Calculated properties

* AlAg in P2$_{1}$3, on the lattice of PdAl: optB86b-vdW theoretical E$_{g}$ 0.00 eV
* cubic magnesium stannide, at 1.5 GPa: LAK electronic DOS in a window of about ±0.2 eV centered on the Fermi energy 0.053 states/eV per atom
* B1 zirconium mononitride: PBE average volume per atom 12.1 Å³ per atom; vs experimental value: volume 11.99 Å³/atom (diffraction)
* AgCNi$_{3}$ in Pm$\bar{3}$m, on the lattice of MgCNi3: r2SCAN net magnetization 0.17 μB/atom
* InNi$_{3}$N in Pm$\bar{3}$m, on the lattice of Ni3CdN: PBEsol avg. NN distance r$_{NN}$ 2.056 Å, mean In-site bond distance (CN = 12) 2.685 Å
* B2 ScRu in Pm-3m, +1% biaxial strain in the (001) plane: r2SCAN (remark: without LO-TO splitting) highest-frequency Γ mode without LO–TO splitting 209 cm⁻¹
* sphalerite-type cadmium selenide: PBEsol harmonic average of the effective mass of holes over crystal directions 0.130 m_e; vs experimental value: CdSe (P63mc): hole mass 0.6 m_e
* SrAg2Si2 in I4/mmm: r2SCAN electronic DOS in a window of about ±0.2 eV centered on the Fermi energy 0.280 states/eV per atom